First-principles data

When WZ indium(III) phosphide (+2.25% shear deformation between [0001] and [1-100]) is calculated with OFR2, the electron band mass is 0.07 mₑ. When InP (P63mc) is measured, the electron mass is 0.078 m_e (nanostructure, along c, magneto-photoluminescence up to 29 T).

When B4SbAsP2 in #6 (+4.5% shear deformation between [010] and [001]) is calculated with hybrid DFT (HSE06), the electron band mass is 0.30 mₑ.

We ran DFT (LDA) on Na2AgTlF6 in #146 (-2% (11-20) biaxial strain) and found that its electron band mass is 0.57 mₑ.

We ran LAK on K2CP2 in #12 and found that its electron band mass is 1.15 mₑ.

We ran hybrid DFT (HSE06) on Rb2TaNbO6 in Imm2 (+3.38% shear strain between [010] and [100]) and found that its electron band mass is 0.56 mₑ.

We ran mBJ on LiNGeO in #148 and found that its electron band mass is 0.93 mₑ.

We ran AK13 on RbK4CuAs2 in #166 (remark: doubtful) and found that its electron band mass is 1.03 mₑ.

When Rb2Sb2OSe3 in #1 is calculated with DFT (PBEsol), the electron band mass is 0.80 mₑ.

When ScNi2TaO6 in #146 is calculated with hybrid DFT (HSE06), the electron band mass is 2.66 mₑ.

We ran DFT (PBEsol) on BeCu2SiS4 in #39 and found that its electron band mass is 0.46 mₑ.

When indium tantalate (InTaO4) in #63 (-2.4% (001) biaxial strain) is calculated with optB88-vdW, the electron band mass is 0.59 mₑ.

We ran DFT (r2SCAN) on Mg2Hg3ZnS6 in #156 and found that its electron band mass is 0.13 mₑ.

When BaBi2Sc2Se7 in #155 is calculated with DFT (PBEsol), the electron band mass is 1.84 mₑ.

We ran optB88-vdW on Cs2CdSnTeSe3 in #8 and found that its electron band mass is 0.26 mₑ.

When arsenic dioxide (AsO2) in #12 is calculated with optPBE-vdW, the electron band mass is 0.85 mₑ.

When NaRhS2 in #164 is calculated with hybrid DFT (HSE06), the electron band mass is 0.39 mₑ.

When Cd2Zn2Se3Te in #5 (-1% (001) biaxial strain) is calculated with DFT (PBEsol), the electron band mass is 0.07 mₑ.

When ZnInGaSe3Te in #1 (ordering with P1 symmetry, 67% of pairs unlike) is calculated with DFT (r2SCAN), the electron band mass is 0.16 mₑ.

When MgHgZn2TeSe3 in #9 is calculated with DFT (r2SCAN), the electron band mass is 0.11 mₑ.

We ran DFT (PBEsol) on AlScGe2O7 in C2 and found that its electron band mass is 0.42 mₑ.

We ran PBEsol+D3(BJ) on C4H9N7 in #11 (remark: doubtful) and found that its electron band mass is 2.26 mₑ.

We ran DFT (PBEsol) on CrInO4 in #164 and found that its electron band mass is 2.96 mₑ.

We ran rev-vdW-DF2 on HfPtS4 in #1 (remark: doubtful) and found that its electron band mass is 0.78 mₑ.

When calcium nitride chloride (Ca2NCl) in #166 is calculated with DFT (LDA), the electron band mass is 0.58 mₑ.